PET-OMat-S (machine-learned potential) run on BaS (P63/mmc), +2.4% uniaxial strain along [1-100], other dimensions held finished: strain energy Es = 3.919 meV atom⁻¹, axial stress under uniaxial loading (tensile positive) = 1.518 GPa
PBE run on SrCaZr2O6 (Cmmm) finished: reciprocal of the direction-averaged inverse hole effective mass = 1.288 m_0, shear modulus (VRH average) = 89.28 GPa, VRH-averaged elastic modulus E = 222.4 GPa, Poisson's ratio (Hill) = 0.246, polycrystalline P-wave velocity = 7.373 km s⁻¹
LDA run on Co3Pt2Cu3 (P4mm), +1.8% shear strain between [001] and [110] finished: density of electronic states g(E) within roughly 0.2 eV on either side of the Fermi level = 0.912 states/eV per atom, spin polarization near EF = -51.61 %, largest single-site spin moment (m_max) = 1.644 μ_B
PBE run on Mn6Pt5Cu (Pmmm), -2.4% biaxial strain in the (010) plane finished: average volume per atom = 15 A^3/atom
MACE-MPA-0 (machine-learned potential) run on PbGeZrTiO6 (Pmm2) (remark: doubtful: it relaxed to a cell whose proportions differ from the given one's by over 8%) finished: frequency of the lowest Γ-point optical mode (negative values denote imaginary frequencies) = -79.74 cm⁻¹
PET-OMat-S+D3(BJ) (machine-learned potential) run on WMoS2Se2 (Pm), -1.5% biaxial strain in the (001) plane finished: average volume per atom = 18 A^3/atom
LDA run on P4NI (P3m1) finished: frequency of the lowest Γ-point optical mode (negative values denote imaginary frequencies) = -188.4 cm⁻¹
SevenNet-l3i5 (machine-learned potential) run on Ge3Sb2Se3Te3 (C2/m) finished: E_form = -0.1 eV per atom
MS2 run on GaAlN2 (P3m1) finished: calculated Eg = 3.1 eV
PBEsol run on spinel Co2TiO4 (Fd-3m) (remark: doubtful) finished: E_form = -1.7 eV per atom [observed: formation enthalpy = -1447 kJ/mol (298 K)]
GFN1-xTB (tight binding) run on wurtzite AlAs (P63mc) finished: average volume per atom = 22 A^3/atom [observed: AlAs (F-43m): volume = 22.67 Å³/atom (diffraction)]
PET-OMat-S+D3(BJ) (machine-learned potential) run on Cu3SbS3 (R3c) finished: shear modulus (VRH average) = 18.21 GPa, VRH-averaged elastic modulus E = 48.63 GPa, elastic stiffness c11 = 68.19 GPa, elastic stiffness c12 = 36.21 GPa, elastic stiffness c13 = 42.15 GPa, elastic stiffness c33 = 64.98 GPa